Computed values

At the PBE level, ZnMgSe<sub>2</sub> [P-4m2, tetragonal] ((100)-plane biaxial strain: -0.5%) shows an effective mass of electrons of 0.14 m0. As measured, BaTiS3 (P63/mmc) has a band gap of 0.27 eV (lowest infrared absorption edge). According to LDA, barium titanium sulfide [P6<sub>3</sub>/mmc, hexagonal] has a calculated energy band gap of 0.00 eV. At the PBE level, TbNi8Si3 [C2/c] shows a volume per atom of 12.3 Å³ per atom. At the PBEsol level, Ni<sub>2</sub>CoFe<sub>3</sub> [C2/m, monoclinic] (+2% strain applied along the [001] axis) shows an electronic DOS in a window of about ±0.2 eV centered on the Fermi energy of 0.931 states/eV per atom, a spin polarisation near the Fermi level of -56.52 % and a highest spin moment of any atom of 2.608 μB. According to r²SCAN+D3(BJ), AuSbS<sub>2</sub> [P4mm, tetragonal] (+2.4% strain applied along the [110] axis) has an electronic DOS in a window of about ±0.2 eV centered on the Fermi energy of 0.220 states/eV per atom and a mean carrier speed at the Fermi energy of 10.91 10⁵ m/s. According to PBE+D3(BJ), MoPtSe<sub>3</sub>Te [P3m1, trigonal] has an enthalpy of formation of -0.27 eV per atom. At the PBEsol level, ZnMg<sub>3</sub>O<sub>4</sub> [Pm-3m, cubic] (applied [001]–[110] shear of +2.25%) (remark: without LO-TO splitting) shows a highest Γ-point phonon frequency of 517 cm-1. At the SevenNet-l3i5 (machine-learned potential) level, BiInAu<sub>2</sub>Co [P3m1, trigonal] shows a shear modulus (VRH average) of 8.47 GPa, a polycrystalline Young's modulus (Hill) of 23.61 GPa, a stiffness matrix element C11 of 76.11 GPa, a stiffness matrix element C12 of 64.45 GPa, a stiffness matrix element C13 of 21.06 GPa and a stiffness matrix element C33 of 31.23 GPa.